First-principles data

| formula | space group | system | functional | remark | result | measured |
|---|---|---|---|---|---|---|
| ordered WS0.25Se1.75 | Pm | point defect P_Se (site 2 of 7), 1 in 14 | PET-OMat-S (machine-learned potential) | doubtful: it includes the strain energy of another functional's geometry | energy of substitution 0.93 eV | - |
| Hf2TiSnO8 | P2 | - | r²SCAN | doubtful | orientationally averaged effective hole mass (harmonic average) 4.088 m₀ | - |
| B4 ZnO | - | (10-10) surface plane, 11.4 Å film | PBEsol | - | electron affinity 5.05 eV | electron affinity 4.6 eV ((10-10) face) |
| YScInN3 | I4mm | (110) surface plane, 9.4 Å film | SevenNet-l3i5 (machine-learned potential) | - | specific surface energy 0.73 J m⁻² | - |
| Ag2AlGaAs2I2 | C2 | (100) surface plane, 12.3 Å film | PBEsol | - | average nearest-neighbor distance 2.500 Å; slab thickness between the outermost nuclei 11.39 Å; minimum atomic pair distance r_min 2.376 Å | - |
| ordered BiTe0.5Se0.5 | P3m1 | point defect Cl_Te (site 3 of 3), 1 in 9 | PBEsol+D3(BJ) | doubtful: it includes the strain energy of another functional's geometry | energy of substitution -0.46 eV | - |
| MnMoN2 | P63/mmc | (11-20) surface plane, 4.2 Å film | LDA | doubtful | highest spin magnetic moment among all atomic sites 0.383 μB | - |
| zinc blende GaN | F-43m | (110) surface plane, 11.1 Å film | PBEsol | - | theoretical band gap 1.56 eV | bulk GaN (zincblende, F-43m): band gap 3.3 eV (extrapolated to 0 K) |
| Si2CGe | P3m1 | (11-20) surface plane, 3.5 Å film | PBE | - | ionization potential 4.48 eV | - |
| ordered Hf0.5Ti0.5O2 | P-421m | (100) surface plane, 7.1 Å film | PBE | - | electron affinity 5.02 eV | - |
| NbW2S6 | Cm | - | PBE+D3(BJ) | - | avg. interlayer spacing 5.891 Å | - |
| Ca3Zn6As3Bi2P | P31m | - | optB88-vdW | doubtful: it includes the strain energy of another functional's geometry | mixing energy relative to CaZn2AsBi and CaZn2AsP in the P3m1 structure 5.180 meV atom⁻¹ | - |
| ordered Zr0.25Ti0.75Si2 | Amm2 | point defect v_Si[0] (next to 6 Si, 4 Ti and 2 Zr), 36-atom cell, from the pure elements | r²SCAN | - | formation enthalpy 0.89 eV | - |
| LiBGeO4 | I-4 | Hg substituting for Li, under -1.2% of biaxial strain in the (001) plane, 1 in 8 | LDA | doubtful: it includes the strain energy of another functional's geometry | energy of substitution 6.17 eV | - |
| rutile TiO2 | - | point defect P_O, 1 in 16 | PBE+U | doubtful | theoretical width of the largest electronic gap close to EF 0.691 eV | undoped TiO2 (rutile, P42/mnm): band gap 3.0 eV |
| Fe3NiSbAs7 | Pm | - | PET-OMat-S (machine-learned potential) | - | Hill-averaged shear modulus GH 74.54 GPa; VRH Young's modulus 185.6 GPa; Γ-point frequency of the computational cell's topmost phonon branch 325.7 1/cm; mixing energy relative to Fe3NiSb8 and Fe3NiAs8 in the P2/m structure 28.63 meV atom⁻¹; Poisson's ratio (Voigt–Reuss–Hill average) 0.245; vL (polycrystal) 5.439 km/s | - |
| TiTaRu2 | P4/mmm | (110) surface plane, 6.6 Å film | LDA | - | theoretical band gap 0.00 eV | - |
| In2GaPSb2 | Imm2 | (010) surface plane, 20.0 Å film | SCAN | - | vacuum work function 4.57 eV | - |
| TaMoS4 | P-6m2 | point defect P_S (next to 3 Mo), 1 in 36 | r²SCAN | doubtful: it includes the strain energy of another functional's geometry | energy of substitution 1.78 eV | - |
| Mg7SeTe6 | R-3m | point defect v_Te[0] (site 2 of 3), 42-atom cell, from the pure elements | r²SCAN | doubtful: it includes the strain energy of another functional's geometry | formation enthalpy 3.64 eV | - |
| CoNiSi4 | P4/nmm | (100) surface plane, 7.5 Å film | MACE-MPA-0 (machine-learned potential) | - | specific surface energy 1.40 J m⁻² | - |
| AlCu | P21/m | point defect Al_Cu[0] (12-fold site), 32-atom cell | PBEsol | - | N(E) within ~0.4 eV of EF 0.245 states/eV per atom | - |
| HfN | Immm | - | PBEsol | - | N(E) within ~0.4 eV of EF 0.295 states/eV per atom; direction-averaged Drude plasma frequency 9.384 eV; ⟨ρλ⟩ (orientational average) 6.439 10⁻¹⁶ Ω m² | HfN (Fm-3m): plasma energy 7.3 eV (film, 295 K, Drude-Lorentz fit to published optical spectra) |
| Ge3Si | P3m1 | neutral Ge-on-Si antisite (site 1 of 3), 36-atom cell, Ge-rich | PBE | doubtful | formation enthalpy 0.09 eV | - |
| ZrVS4 | - | freestanding sheet | HSEsol | - | highest spin magnetic moment among all atomic sites 1.130 μB | - |
| ordered Ga0.5Al0.5Sb | Cm | (010) surface plane, 8.4 Å film | PBE | - | vacuum work function 4.41 eV | - |
| InCu7O4 | C2/m | point defect N_O (4-fold site), 1 in 12 | PBE+D3(BJ) | - | theoretical ε(lowest unoccupied) − ε(highest occupied) 0.000 eV | - |
| γ-MoNi3 | - | (100) surface plane, 8.5 Å film | MACE-MPA-0 (machine-learned potential) | - | specific surface energy 2.36 J m⁻² | - |
| In5P3AsSb | R3m | (11-20) surface plane, 8.7 Å film | PBEsol | - | theoretical minimum direct band gap 1.025 eV | - |
| ordered GaTe0.5S0.5 | P-6m2 | point defect Te_S[0], under +1.5% of biaxial strain in the (0001) plane (on the ordered crystal's own axes), 32-atom cell, from the pure elements | PBE+D3(BJ) | - | formation enthalpy 0.58 eV | - |
| YSb | - | slab cut parallel to the (001) plane, about 12 Å thick, with Sc for the outermost Y | PBEsol | - | vacuum work function 4.49 eV | - |
| ordered CdS0.5Se0.5 | R-3m | - | PBEsol | - | N(E) within ~0.4 eV of EF 0.128 states/eV per atom | - |